Computed values

Within r2SCAN, TaIrSi (space group Pnma, No. 62) is found to have an average volume per atom of 14.7 Å^3/atom. In experiments on it, the volume is 14.64 Å³/atom (diffraction).